Simulation summary

compound & space group & system & lab value & method & remark & result \\
\hline
BaAl2HfO6 & I-42m & - & - & GGA-PBEsol & - & crystallographic density Dx 7.235 g cm⁻³; average nearest-neighbour interatomic distance 2.016 angstrom; cell length a 5.310 angstrom; c lattice constant 7.581 angstrom; mean distance d_avg of the 20 nearest atoms from the Ba site 2.928 angstrom \\
CrMoCN & P-6m2 & pressure: 8 GPa & - & GGA-PBEsol & - & average volume per atom 8.8 A^3/atom \\
InN & - & - & bulk modulus = 140 GPa (wurtzite, 300 K, adiabatic, derived from measured elastic constants) & GGA-PBE & - & bulk modulus B 120 GPa \\
Mn2Ge2Se3Te & Pm & - & - & rev-vdW-DF2 & - & magnetic moment 1.20 Bohr magnetons per atom \\
wurtzite ZnS & - & - & hole mass = 0.49 m_e (in the basal plane, top) & LDA & - & harmonic mean of the directional hole effective masses 0.455 mₑ \\
MnFe2NiB2 & Fmm2 & - & - & r²SCAN & - & magnetic moment 1.20 Bohr magnetons per atom \\
MnCu5 & P2/m & +2.25% uniaxial deformation along [001] & - & GGA-PBE & - & magnetic moment 0.60 Bohr magnetons per atom \\
RhIr2NbO8 & Imm2 & - & - & WC & doubtful: it includes the strain energy of another functional's geometry & formation energy per atom -1.34 eV atom⁻¹ \\
Ga4SbAs3 & P-43m & - & - & GFN1-xTB (tight binding) & - & average volume per atom 25.3 A^3/atom \\
Zn2InScO5 & P63/mmc & - & - & SevenNet-l3i5 (machine-learned potential) & - & bulk modulus B 138 GPa \\
RuCoNi2Si8 & Cmmm & at 8 GPa & - & GGA-PBE & - & distance from Si to its farthest first-shell neighbor 2.897 angstrom; change in cell volume -4.554 % \\
GeSi2N4 & Cc & (001) plane strained biaxially by -2% & - & GGA-PBEsol & - & average volume per atom 10.0 A^3/atom \\
CdHgI4 & P-4m2 & - & - & r²SCAN+D3(BJ) & doubtful: it includes the strain energy of another functional's geometry & formation energy per atom -0.78 eV atom⁻¹ \\
AgO & P42/mmc & - & - & LDA & - & DOS within ~0.2 eV of EF 0.444 states/eV per atom; avg. Fermi velocity vF 3.597 10⁵ m/s \\
PdP2 & C2/c & (001) plane strained biaxially by +1.5% & - & LDA & - & average volume per atom 16.4 A^3/atom \\
HfTaTe4 & P2/m & - & - & rev-vdW-DF2 & - & computed E_gap 0.00 eV \\